formula, space group, measured, theory, volume [Å³ per atom]
AlScTl₂F₈, I4/mmm, -, PBEsol, 16
ordered InAs₀.₂Sb₀.₈, I4̄m2, -, PET-MAD-S 1.6 (machine-learned potential), 34
SnCsI₂Cl, P4/mmm, -, r2SCAN, 44
ordered Sn₀.₂Si₀.₃Ge₀.₅, C2, -, PBEsol, 24
monoclinic cobalt diantimonide, P2₁/c, -, PBE, 20
Al₃ScO₆, Cm, -, PBEsol, 10
ordered Ta₁.₅Nb₁.₅CN₂, Cm, -, PBE, 12
Pb2HfTiO6, Pmm2, -, PBEsol, 13
In2TeSe, R3m, -, LDA, 31
ordered Sc₀.₂₅Al₀.₇₅N, Pm3̄m, -, LDA, 9
Cd2STe, P3m1, -, PBEsol, 29
Ga2S3, Imm2, "Ga2S3 (Cc): volume = 21.34 Å³/atom (294 K, diffraction)", PET-MAD-S 1.6 (machine-learned potential), 22
NbSnS4, C2/m, -, PBE+D3(BJ), 21
ordered Cd₀.₅Hg₀.₅S₀.₅Se₀.₅, P3m1, -, PET-MAD-S 1.6 (machine-learned potential), 28
NbSeTe, P6₃mc, -, rev-vdW-DF2, 25
PtPdSc₂Sb₂, P4̄m2, -, MACE-MPA-0 (machine-learned potential), 22